First-principles data

* W (tungsten): EAM (force field) V/N 15.9 A^3/atom; vs measured: volume 15.85 Å³/atom (diffraction)
* CuNi3 (space group Cmmm): SevenNet-0 (machine-learned potential) V/N 11.1 A^3/atom
* Ni2H (space group R-3m), NM calculation: DFT (LDA) V/N 7.4 A^3/atom
* rock-salt TiC (space group Fm-3m): MEAM (force field) V/N 10.8 A^3/atom; vs measured: volume 10.13 Å³/atom (diffraction)
* ZnCdSSe (space group P3m1), -3.6% uniaxial strain parallel to [0001]: DFT (LDA) V/N 22.6 A^3/atom
* MgIn (space group P4/mmm): PET-OMat-S (machine-learned potential) (remark: doubtful: it relaxed to a cell whose proportions differ from the given one's by over 8%) V/N 23.5 A^3/atom; vs measured: volume 23.03 Å³/atom (diffraction)
* MoTaAs3 (space group C2/m), +1% uniaxial strain along [100]: PET-MAD-S 1.6 (machine-learned potential) V/N 18.6 A^3/atom
* Cu2CoSnS4 (copper cobalt tin sulfide) (space group Fmm2): DFT (PBEsol) V/N 18.6 A^3/atom; vs measured: Cu2CoSnS4 (I-42m): volume 19.63 Å³/atom (diffraction)
* BaZrO3 (barium zirconate) (space group P63/mmc): DFT (PBEsol) V/N 15.2 A^3/atom; vs measured: BaZrO3 (Pm-3m): volume 14.73 Å³/atom (diffraction)
* CrMoC2 (space group P63/mmc), (0001) in-plane biaxial strain of -0.5%: DFT (PBEsol) V/N 9.1 A^3/atom
* ordered AlAs0.5P0.5 (space group P-4m2): PET-OMat-S+D3(BJ) (machine-learned potential) V/N 21.5 A^3/atom
* Co9Fe2Mn (space group P4/mmm): DFT (PBE) V/N 11.1 A^3/atom